Computed values

formula & space group & functional & remark & heat of formation [eV per atom] & expt. \\
\hline
Ni$_{3}$CoGe$_{2}$Si$_{2}$ & Pm, No. 6 & LDA & doubtful: it includes the strain energy of another functional's geometry & -0.49 & - \\
WSeTe & R3m, No. 160 & PBE+D3(BJ) & - & -0.29 & - \\
rock-salt gallium mononitride & - & PBE & - & 0.02 & GaN (P63mc): formation enthalpy = -160 kJ/mol (298 K, thermochemical tables) \\
GaInPtLi & F$\bar{4}$3m, No. 216 & LDA & - & -0.58 & - \\
In3Sb2As & C2221 & PBE & - & -0.15 & - \\
Hf$_{3}$W$_{4}$Si$_{5}$ & Cm, No. 8 & PBE & - & -0.09 & - \\
ordered SnS$_{0.5}$Te$_{0.5}$ & P4/mmm, No. 123 & rSCAN & - & -0.24 & - \\
Cu$_{4}$Ni & R$\bar{3}$m, No. 166 & AM05 & doubtful: it includes the strain energy of another functional's geometry & 0.00 & - \\
KSr$_2$AsCl$_2$ & P$\bar{6}$m2 & PBE+D2 & - & -1.78 & - \\
ordered Na$_{0.6}$Li$_{0.4}$F & I4/mmm, No. 139 & SevenNet-l3i5 (machine-learned potential) & - & -2.81 & - \\
Ca3Zr2O7 & I4/mmm & SCAN & doubtful: it includes the strain energy of another functional's geometry & -3.44 & - \\
ordered SnSe$_{0.25}$Te$_{0.75}$ & R$\bar{3}$m, No. 166 & PBEsol & - & -0.36 & - \\
Ti3Ni5 & Im-3m & PBEsol & - & -0.32 & - \\
InCuSi & I4mm, No. 107 & PBE & doubtful: it includes the strain energy of another functional's geometry & 0.26 & - \\
BaPbF4 & R-3m & r2SCAN & - & -3.40 & - \\
ordered GaP$_{0.6}$As$_{0.4}$ & R3m, No. 160 & r2SCAN+D3(BJ) & - & -0.48 & - \\
Al$_{8}$MnLa$_{2}$ & P4/mmm, No. 123 & r2SCAN+rVV10 & doubtful: it includes the strain energy of another functional's geometry & -0.25 & - \\
magnesium lead zinc telluride (MgPbZn$_2$Te$_4$) & P$\bar{4}$m2 & PBE+D3 & - & -0.37 & - \\
ordered Hf$_{0.4}$Zr$_{0.6}$N & R$\bar{3}$m, No. 166 & PET-OMat-S (machine-learned potential) & - & -1.82 & - \\
MoSeTe & P3m1, No. 156 & PET-OMat-S (machine-learned potential) & doubtful: it includes the strain energy of another functional's geometry & -0.26 & - \\
Ni2InBi & Immm & PBE & - & 0.17 & - \\
Ta$_{8}$C$_{5}$ & R$\bar{3}$m, No. 166 & revPBE & - & -0.60 & - \\
Mg3CdZn2O6 & Cm & SevenNet-0 (machine-learned potential) & - & -1.98 & - \\
VCr$_{2}$MnO$_{8}$ & C2/m, No. 12 & PBE+U & - & -2.00 & - \\
ZrTi2CrC4 & C2/m & PET-OMat-S (machine-learned potential) & - & -0.54 & - \\
Pb$_{3}$C$_{2}$Ge & P3m1, No. 156 & r2SCAN & doubtful: it includes the strain energy of another functional's geometry & 1.14 & - \\
SnPbBr$_{4}$ & P4/nmm, No. 129 & LDA & doubtful: it includes the strain energy of another functional's geometry & -0.92 & - \\
HfMoC & P3m1 & PBE & - & -0.45 & - \\
ordered Hf$_{0.25}$Zr$_{0.75}$Se$_{2}$ & P$\bar{4}$m2, No. 115 & r2SCAN & - & -1.27 & - \\
W3Mo2 & Fmmm & SevenNet-l3i5 (machine-learned potential) & - & -0.02 & - \\
MgZnO2 & P4/mmm & AM05 & - & -1.96 & - \\
SiGe$_{11}$ & P3m1, No. 156 & PET-OMAD-S (machine-learned potential) & - & 0.01 & - \\